r2SCAN with independent particles and G0W0's gap, where absorption reaches 1 per μm run on alpha-aluminium oxide (R-3c, #167), using the r²SCAN-relaxed structure finished: theoretical optical band gap = 9.67 eV; vs lab value: band gap = 8.8 eV
r2SCAN+rVV10 with independent particles and HSE06's gap, where absorption reaches 1 per μm run on ZnCs2Ge3S8 (P2_1/c, #14), lattice parameters and atomic positions from r2SCAN+rVV10 (remark: it relaxed far from the starting structure; by direct transitions alone, 0.38 eV above the indirect gap) finished: theoretical optical band gap = 3.58 eV; vs lab value: ZnCs2Ge3S8 (phase not stated): band gap = 3.32 eV
r2SCAN+rVV10 with independent particles and HSE06's gap, where absorption reaches 1 per μm run on chalcopyrite copper indium ditelluride, lattice parameters and atomic positions from r2SCAN+rVV10 finished: theoretical optical band gap = 1.05 eV; vs lab value: band gap = 0.95 eV (chalcopyrite, 298 K)
r2SCAN+rVV10 with independent particles and HSE06's gap, where absorption reaches 1 per μm run on tetragonal AuCsCl3 perovskite (I4/mmm, #139), lattice parameters and atomic positions from r2SCAN+rVV10 finished: theoretical optical band gap = 1.03 eV
r2SCAN+U with independent particles and HSE06's gap, where absorption reaches 1 per μm run on ilmenite nickel titanium oxide (R-3, #148), using the r2SCAN+U-optimized structure finished: theoretical optical band gap = 4.30 eV
G0W0 and the Wannier-Mott model, for the lowest exciton, which may be dark or indirect run on tetragonal TlSe (I4/mcm), on the r2SCAN+rVV10 structure (remark: estimated for the indirect exciton, with the direct one at 1.31 eV, and with the binding by the Wannier–Mott model) finished: theoretical optical band gap = 0.69 eV; vs lab value: band gap = 0.75 eV (tetragonal)
r2SCAN+rVV10 with independent particles and HSE06's gap, where absorption reaches 1 per μm run on rock-salt barium monotelluride (Fm-3m, #225), lattice parameters and atomic positions from r2SCAN+rVV10 (remark: by direct transitions alone, 0.41 eV above the indirect gap) finished: theoretical optical band gap = 2.71 eV
r2SCAN with independent particles and HSE06's gap, where absorption reaches 1 per μm run on hexagonal yttrium monoaluminate, using the r²SCAN-relaxed structure (remark: by direct transitions alone, 0.56 eV above the indirect gap) finished: theoretical optical band gap = 5.91 eV
G0W0 and the Wannier-Mott model, for the lowest exciton, which may be dark or indirect run on thallium bismuth ditelluride (R-3m, #166), lattice parameters and atomic positions from r2SCAN+rVV10 (remark: with the binding by the Wannier–Mott model) finished: theoretical optical band gap = 0.78 eV
r2SCAN+rVV10 with independent particles and HSE06's gap, where absorption reaches 1 per μm run on Rb4GeP4Se12 (Pca2_1, #29), lattice parameters and atomic positions from r2SCAN+rVV10 finished: theoretical optical band gap = 2.32 eV; vs lab value: Rb4GeP4Se12 (orthorhombic): band gap = 2.0 eV
r2SCAN with independent particles and r2SCAN's gap, where absorption reaches 1 per μm run on niningerite (magnesium sulphide), using the r²SCAN-relaxed structure (remark: by direct transitions alone, 1.21 eV above the indirect gap) finished: theoretical optical band gap = 4.67 eV
r2SCAN+rVV10 with independent particles and HSE06's gap, where absorption reaches 1 per μm run on Rb3Sb2Br9 (P-3m1, #164), lattice parameters and atomic positions from r2SCAN+rVV10 finished: theoretical optical band gap = 2.37 eV; vs lab value: optical gap = 2.48 eV
r2SCAN with independent particles and G0W0's gap, where absorption reaches 1 per μm run on Sr2CuO2Cl2 (I4/mmm), on the r2SCAN structure (remark: by direct transitions alone, 0.52 eV above the indirect gap) finished: theoretical optical band gap = 2.23 eV; vs lab value: optical gap = 2.0 eV (roughly, at the peak of the charge-transfer exciton, at an unstated temperature, from the optical absorption spectrum)
r2SCAN with independent particles and HSE06's gap, where absorption reaches 1 per μm run on α-lithia, using the r²SCAN-relaxed structure (remark: by direct transitions alone, 0.51 eV above the indirect gap) finished: theoretical optical band gap = 7.16 eV; vs lab value: band gap = 8.0 eV (single crystal)
r2SCAN+U with independent particles and HSE06's gap, where absorption reaches 1 per μm run on inverse spinel NFO (Imma, #74), using the r2SCAN+U-optimized structure (remark: by direct transitions alone, 0.56 eV above the indirect gap) finished: theoretical optical band gap = 3.16 eV
r2SCAN with independent particles and HSE06's gap, where absorption reaches 1 per μm run on chalcopyrite AgAlSe2 (I-42d), on the r2SCAN structure finished: theoretical optical band gap = 2.50 eV; vs lab value: band gap = 2.55 eV
G0W0 and the Bethe-Salpeter equation, for the lowest exciton, which may be dark or indirect run on Li6Rb5B11O22 (C2, #5), using the r²SCAN-relaxed structure (remark: estimated for the indirect exciton, with the direct one at 6.90 eV) finished: theoretical optical band gap = 6.72 eV
G0W0 and the Bethe-Salpeter equation, for the lowest exciton, which may be dark or indirect run on AuCdCsS2 (Cmme, #67), lattice parameters and atomic positions from r2SCAN+rVV10 (remark: estimated for the indirect exciton, with the direct one at 3.61 eV) finished: theoretical optical band gap = 3.35 eV; vs lab value: AuCdCsS2 (orthorhombic): band gap = 3.06 eV
G0W0 and the Bethe-Salpeter equation, for the lowest exciton, which may be dark or indirect run on Tl2TeBr6 (P4/mnc, #128), lattice parameters and atomic positions from r2SCAN+rVV10 (remark: estimated for the indirect exciton, with the direct one at 3.05 eV) finished: theoretical optical band gap = 2.83 eV; vs lab value: optical gap = 2.06 eV (optical)
r2SCAN+rVV10 with independent particles and HSE06's gap, where absorption reaches 1 per μm run on AlSb (F-43m), on the r2SCAN+rVV10 structure (remark: by direct transitions alone, 0.61 eV above the indirect gap) finished: theoretical optical band gap = 2.37 eV; vs lab value: band gap = 1.6 eV (300 K)
G0W0 and the Wannier-Mott model, for the lowest exciton, which may be dark or indirect run on InBiBa2S5 (Cmc2_1, #36), lattice parameters and atomic positions from r2SCAN+rVV10 (remark: estimated for the indirect exciton, with the direct one at 2.95 eV, and with the binding by the Wannier–Mott model) finished: theoretical optical band gap = 2.49 eV; vs lab value: band gap = 1.55 eV
G0W0 and the Bethe-Salpeter equation, for the lowest exciton, which may be dark or indirect run on cubic BaZrO3 (Pm-3m), on the r2SCAN structure (remark: estimated for the indirect exciton, with the direct one at 5.14 eV) finished: theoretical optical band gap = 4.83 eV; vs lab value: band gap = 5.02 eV (powder, diffuse reflectance)
G0W0 and the Bethe-Salpeter equation, for the lowest exciton, which may be dark or indirect run on CdNa2Ge2S6 (Cc, #9), using the r²SCAN-relaxed structure finished: theoretical optical band gap = 3.66 eV
G0W0 and the Bethe-Salpeter equation, for the lowest exciton, which may be dark or indirect run on Rb4Ge(P2S6)2 (C2/c), on the r2SCAN+rVV10 structure finished: theoretical optical band gap = 3.14 eV; vs lab value: Rb4Ge(P2S6)2 (monoclinic): band gap = 3.0 eV
G0W0 and the Bethe-Salpeter equation, for the lowest exciton, which may be dark or indirect run on fluorite-type strontium difluoride, using the r²SCAN-relaxed structure (remark: estimated for the indirect exciton, with the direct one at 9.90 eV) finished: theoretical optical band gap = 9.78 eV
r2SCAN with independent particles and HSE06's gap, where absorption reaches 1 per μm run on Ba2RbP5O15 (Pc, #7), using the r²SCAN-relaxed structure finished: theoretical optical band gap = 7.98 eV
G0W0 and the Wannier-Mott model, for the lowest exciton, which may be dark or indirect run on AgTe (Pnma, #62), lattice parameters and atomic positions from r2SCAN+rVV10 (remark: with the binding by the Wannier–Mott model) finished: theoretical optical band gap = 0.76 eV; vs lab value: band gap = 0.73 eV (orthorhombic)
r2SCAN+rVV10 with independent particles and HSE06's gap, where absorption reaches 1 per μm run on alpha-caesium chloride (Pm-3m, #221), lattice parameters and atomic positions from r2SCAN+rVV10 finished: theoretical optical band gap = 6.68 eV; vs lab value: band gap = 8.3 eV
G0W0 and the Bethe-Salpeter equation, for the lowest exciton, which may be dark or indirect run on tin hypothiodiphosphate (Pc, #7), using the r²SCAN-relaxed structure (remark: estimated for the indirect exciton, with the direct one at 3.11 eV) finished: theoretical optical band gap = 3.02 eV
r2SCAN+rVV10 with independent particles and G0W0's gap, where absorption reaches 1 per μm run on indium(III) phosphide, lattice parameters and atomic positions from r2SCAN+rVV10 finished: theoretical optical band gap = 1.49 eV; vs lab value: band gap = 1.35 eV (300 K)